DFT results

[AM05] HgCdSSe (P63mc): average volume per atom = 27.1 Å³/atom
[HLE16] Ba4SbSe2Br (I4/mmm): direction-averaged hole mass mh (harmonic mean) = 0.556 m0
[DFT (LDA)] MgZrRhIn (F-43m): C44 = 52.47 GPa, Poisson's ratio νH in the Hill approximation = 0.387, longitudinal sound speed in the polycrystalline material = 4.649 km/s, polycrystalline shear wave velocity = 1.994 km/s, Debye temperature ΘD from the average sound velocity = 257.1 K
[DFT-PBEsol] Sc2RuPt (P4/mmm) (remark: doubtful): mean magnitude of the group velocity on the Fermi surface = 5.032 10⁵ m/s
[DFT-PBEsol] Pt2AgB (R3m) (remark: without LO-TO splitting): highest phonon wavenumber at q = 0 (without LO–TO splitting) = 483 cm^-1
[DFT-r2SCAN] Al2WO6 (P-31m), at 5 GPa: ΔV/V = -1.770 %
[EAM (force field)] WTa2Al (P42/mmc) (remark: doubtful: the cell is unstable against strain in DFT): C44 = 50.54 GPa, Poisson's ratio νH in the Hill approximation = 0.334, longitudinal sound speed in the polycrystalline material = 4.636 km/s, polycrystalline shear wave velocity = 2.314 km/s, Debye temperature ΘD from the average sound velocity = 295.5 K
[r2SCANh] In2Al3As5 (I-4m2), at 4 GPa: calculated min. direct gap = 2.151 eV
[DFT-HSE06] SrMgS2O8 (R-3), +3% biaxial strain in the (0001) plane: (0001) out-of-plane strain = -2.571 %
[r2SCAN+rVV10] BaGaInS4 (P4/nbm): calculated min. direct gap = 3.159 eV
[DFT-HSE06] Mg4SSeTe2 (R3m) (remark: without LO-TO splitting): highest phonon wavenumber at q = 0 (without LO–TO splitting) = 360 cm^-1
[DFT-r2SCAN] Cs2Na2OAt2 (I4/mmm) (remark: doubtful): direction-averaged hole mass mh (harmonic mean) = 2.079 m0
[DFT-r2SCAN] Ag2GaBSSe3 (P1), -1% biaxial strain in the (001) plane: lowest zone-centre optic mode frequency (negative when imaginary) = 31.43 cm^-1, relative permittivity εr (electronic contribution, averaged over directions) = 7.660, n∞ (orientational average) = 2.768
[vdW-DF2] RhCu2In (I-4m2): average volume per atom = 16.2 Å³/atom
[AM05] MnB2 (P63/mmc): magnetic moment per atom = 0.22 μB/atom; vs observed: MnB2 (AlB2 type, P6/mmm): saturation moment per atom = 0.0633 μB
[r2SCAN+rVV10] MgMnGe (P4/nmm): density of states within about 0.4 eV of the Fermi energy = 0.487 states/eV per atom, spin polarization ratio near the Fermi energy = -15.37 %, largest local spin magnetic moment μ_spin = 3.607 μB; vs observed: ordered moment = 2.9 μB (powder, for Mn, 2 K, neutron diffraction)
[DFT-PBEsol] AuAs (I4/mmm): density of states within about 0.2 eV of the Fermi energy = 0.402 states/eV per atom, mean magnitude of the group velocity on the Fermi surface = 9.875 10⁵ m/s, direction-averaged Drude plasma frequency = 8.002 eV, ωp (basal plane) = 9.131 eV, ωp ∥ c = 5.032 eV, mean ρ0 × λ over crystal directions = 8.977 10⁻¹⁶ Ω m²
[DFT (LDA)] trigonal Se (P3121), +2.25% shear strain between [0001] and [1-100] (remark: doubtful: it relaxed to a cell whose proportions differ from the given one's by over 8%): calculated electronic band gap = 0.15 eV; vs observed: unstrained Se (grey (trigonal), P3121): band gap = 1.8 eV
[DFT-r2SCAN] K2LaYO4 (P2/m), +2.25% shear strain between [010] and [001]: strain energy = 0.912 meV atom⁻¹, shear stress τ = 0.750 GPa
[DFT-r2SCAN] Ca6SeSTe4 (C2/m), on the lattice of Sr6SeSTe4: calculated electronic band gap = 2.24 eV
[DFT-PBEsol] NaSbO2 (C2/c): me* = 0.40 m0
[optB86b-vdW] PtSO4 (I-4): me* = 3.65 m0
[DFT-PBEsol] SnSiAs2 (I-42d): density of states within about 0.2 eV of the Fermi energy = 0.128 states/eV per atom
[r2SCAN+rVV10] Au2Cu2SnSb (I4mm): average volume per atom = 18.1 Å³/atom
[DFT-r2SCAN] HfZr3V4Ge4 (I4mm): average volume per atom = 16.7 Å³/atom
[PET-OMat-S (machine-learned potential)] Mn3ZnS2Te2 (R3m) (remark: not the ground state): average volume per atom = 26.1 Å³/atom
[MACE-MPA-0 (machine-learned potential)] CaSnWO6 (P312) (remark: without LO-TO splitting): highest phonon wavenumber at q = 0 (without LO–TO splitting) = 745 cm^-1
[DFT-PBEsol] theta-Al2O3 (C2/m), -1% uniaxial strain along [010]: strain energy = 1.030 meV atom⁻¹, σ_uniaxial (tensile > 0) = -3.528 GPa
[DFT (LDA)] Ga5AlSb6 (Pmm2) (remark: doubtful: the gap is so narrow that the bands may be crossed or inverted): calculated min. direct gap = 0.051 eV
[DFT (LDA)] SnSi5 (Cmc21): modulus of rigidity (Hill average) = 38.06 GPa, Hill-averaged Young's modulus = 97.21 GPa, Poisson's ratio νH in the Hill approximation = 0.277, empirical-model Hv = 5.747 GPa, longitudinal sound speed in the polycrystalline material = 6.309 km/s
[DFT-HSE06] ZrAl2 (P6/mmm), -4.5% uniaxial strain along [1-100]: density of states within about 0.2 eV of the Fermi energy = 0.268 states/eV per atom, mean magnitude of the group velocity on the Fermi surface = 8.631 10⁵ m/s, σ_uniaxial (tensile > 0) = -7.365 GPa
[vdW-DF3-opt2] Sr6ZrO8 (Fm-3m), +4.5% uniaxial strain along [111], other dimensions held: strain energy = 16.92 meV atom⁻¹, σ_uniaxial (tensile > 0) = 6.990 GPa